DFT results

1. cubic titania in Fm-3m: GFN1-xTB (tight binding) cell volume per atom 9.0 A^3/atom [measured: TiO2 (P42/mnm): volume 10.41 Å³/atom (diffraction)]
2. rhombohedral SnSi5C4Ge2 in R3: HSE06@PBE calculated E_gap 1.22 eV
3. monoclinic SnSSe in Cm: DFT (LDA) (remark: doubtful: it includes the strain energy of another functional's geometry) relative energy vs. the Cm ordering with 50% heteroatomic pairs 4.149 meV per atom
4. Sn3Al in P4/mmm: DFT-PBE (remark: doubtful) lowest zone-centre optic mode frequency (negative when imaginary) 41.00 1/cm
5. beta-silver(I) iodide: MACE-MPA-0+D3(BJ) (machine-learned potential) E_f -0.42 eV/atom [measured: formation enthalpy -61.8 kJ/mol (iodargyrite, 298 K)]
6. trigonal InTlNSb in P3m1: DFT-PBEsol cell volume per atom 23.1 A^3/atom
7. tetragonal Bi2LuAlO6 in P4/mmm: DFT-PBEsol calculated density 9.319 g/cm3, mean distance to the closest neighbouring atom 2.086 Å, lattice constant a 4.046 Å, cell length c 7.792 Å, mean distance between the lutetium site and the 6 closest atoms 2.058 Å
8. cubic diruthenium phosphide in Fm-3m: DFT-PBEsol DOS within ~0.2 eV of E_F 1.235 states/eV per atom, Fermi-surface average of v_F 5.087 10⁵ m/s, G_VRH 63.23 GPa, Young's modulus (Voigt–Reuss–Hill average) 176.0 GPa, elastic stiffness coefficient c11 460.0 GPa, elastic stiffness coefficient c12 176.6 GPa
9. tetragonal CTiO4 in I41/amd: DFT-PBE cell volume per atom 8.6 A^3/atom
10. monoclinic ordered Sc0.5Al0.5N in Cm, -3% uniaxial deformation along [001]: DFT-PBE cell volume per atom 12.2 A^3/atom
11. cubic Cs2TaNbO6 in Fm-3m: MACE-MPA-0 (machine-learned potential) (remark: without LO-TO splitting) ω_max(Γ) 735 1/cm
12. tetragonal RbK2Mn2F7 in I4/mmm, +1.5% biaxial strain parallel to (001): PBE0 (remark: not the ground state) highest spin moment of any atom 4.231 μB
13. trigonal ScGe2SbTe5 in P3m1, -1.5% biaxial strain parallel to (0001): DFT-r2SCAN calculated E_gap 0.33 eV
14. trigonal Pt3S2Se4 in P3m1, +1% biaxial strain parallel to (0001): r2SCAN+D3(BJ)-ATM (remark: doubtful: it relaxed to a cell whose proportions differ from the given one's by over 8%) cell volume per atom 20.6 A^3/atom
15. orthorhombic nickel(II) tungstate in Cmmm, in the ferromagnetic phase: DFT (LDA) DOS within ~0.4 eV of E_F 0.407 states/eV per atom, spin polarization near E_F 0.52 %, highest spin moment of any atom 1.004 μB [measured: NiWO4 (P2/c): ordered moment 2.25 μB (for Ni, by neutron diffraction, on a single crystal)]
16. rhombohedral TiTaB2 in R-3m: DFT-r2SCAN (remark: doubtful: it includes the strain energy of another functional's geometry) E_f -0.58 eV/atom